Q: What does DFT (PBE) give for hexagonal HfSiC2 [P6_3mc] ((0001) biaxial strain, ε = +1.6%)?
A: The lattice constant a is 3.368 Å, the lattice constant c is 11.11 Å, the density is 7.015 g/cm³, the mean distance to the nearest neighbour is 1.989 Å, the shortest distance from Si to its first shell of neighbours is 1.901 Å and the longest distance from Si to its first shell of neighbours is 2.028 Å.

Q: What does SevenNet-0 (machine-learned potential) give for Hg2STe [R3m]?
A: The volume is 32.0 Å³ per atom.

Task: estimate the WC result for bcc elemental potassium.
Answer: density of states within about 0.2 eV of the Fermi level 0.751 states/eV per atom and mean Fermi velocity 8.427 10⁵ m/s

Task: estimate the PET-OMat-S (machine-learned potential) result for triclinic CsSrCl3 (cesium strontium chloride) [P1] (remark: doubtful).
Answer: formation energy -2.47 eV per atom

Task: estimate the revPBE result for rhombohedral Ga3AlO6 [R3] (uniaxial strain ε = +1.5% along [0001]).
Answer: calculated smallest direct gap 3.379 eV
Experiment gives Al0.5Ga1.5O3 (alloy, monoclinic beta, C2/m) a band gap of 5.15 eV (film, XPS energy loss onset).

Task: estimate the DFT (PBE) result for WTiS2Te2 [P-6m2].
Answer: density of states within about 0.2 eV of the Fermi level 0.567 states/eV per atom, spin polarisation near the Fermi level 30.19 % and largest spin moment on one atom 0.228 μB

Q: What does HSE06@PBE give for low kalsilite (KAlSiO4)?
A: The calculated band gap is 6.32 eV.

Task: estimate the DFT (PBE) result for rhombohedral Ga2Al3Sb4As [R3m].
Answer: volume 29.0 Å³ per atom

Task: estimate the DFT (PBEsol) result for a 2D sheet of BiScS3.
Answer: electron affinity 4.48 eV

Task: estimate the DFT (PBEsol) result for orthorhombic WMoO6 [Amm2] ((001) biaxial strain, ε = +2%).
Answer: energy relative to the unstrained cell 9.925 meV/atom and mean in-plane stress, positive in tension 5.669 GPa

Q: What does DFT (PBE) give for hexagonal WO3 [P6/mmm]?
A: The energy relative to the P-421m structure is 30.23 meV/atom.

Task: estimate the DFT (r2SCAN) result for MgCo6Ge6 [P6/mmm].
Answer: volume 12.8 Å³ per atom
In the lab, it shows a volume of 13.27 Å³/atom (diffraction).

Q: What does MS2 give for monoclinic TaNbAl6 [C2/m] (remark: doubtful: it includes the strain energy of another functional's geometry)?
A: The formation energy is -0.38 eV per atom.

Task: estimate the DFT (PBEsol) result for trigonal CdHgZn2Se4 [P3m1] (10% unlike-species pairs, P3m1 ordering) (remark: doubtful: the gap is so narrow that the bands may be crossed or inverted).
Answer: calculated band gap 0.05 eV

Q: What does SevenNet-0 (machine-learned potential) give for tetragonal K2TaSbO6 [P4/mmm] (uniaxial strain ε = +3% along [110])?
A: The energy relative to the unstrained cell is 9.346 meV/atom and the uniaxial stress, positive in tension is 7.547 GPa.

Q: What does HSE06@PBE give for monoclinic CdZn3Te4 [Cm] (-2.25% (001) biaxial strain, out-of-plane dimension fixed)?
A: The calculated smallest direct gap is 2.045 eV.

Task: estimate the MACE-MPA-0 (machine-learned potential) result for rhombohedral FeMg3S8 [R-3].
Answer: lowest optical phonon at the zone centre (negative if imaginary) 117.0 cm⁻¹

Task: estimate the hybrid DFT (HSE06) result for trigonal Cd3S2Se [P3m1].
Answer: calculated band gap 1.71 eV

Task: estimate the DFT (LDA) result for tetragonal SrCuNiAs2 [I-4m2].
Answer: density of states at the Fermi level 0.384 states/eV per atom

Q: What does MACE-MPA-0 (machine-learned potential) give for trigonal LaTiSO6 [P312]?
A: The lowest optical phonon at the zone centre (negative if imaginary) is 116.0 cm⁻¹.

Task: estimate the PBE0 result for wurtzite mercury(II) telluride [P6_3mc] (lattice parameters set to CdTe values) (remark: doubtful: the k-mesh, or the interpolation on it, may be too coarse).
Answer: calculated band gap 0.62 eV
When unstrained HgTe (F-43m) is measured, the band gap is 0 eV (a semimetal, at an unstated temperature).

Q: What does SevenNet-l3i5 (machine-learned potential) give for monoclinic NaLiO4 [P2/m]?
A: The volume is 11.2 Å³ per atom.

Task: estimate the PET-OMAD-S (machine-learned potential) result for δ′-NbN [P63/mmc] (+2% uniaxial strain along [0001]).
Answer: lowest optical phonon at the zone centre (negative if imaginary) 184.7 cm⁻¹

Task: estimate the DFT (r2SCAN) result for ZrTiO4 [Pmn21] (+4.5% shear strain between [100] and [010]).
Answer: calculated smallest direct gap 3.866 eV
Experimentally, unstrained ZrTiO4 (alloy, Pbcn) has a band gap of 3.65 eV (diffuse reflectance at room temperature).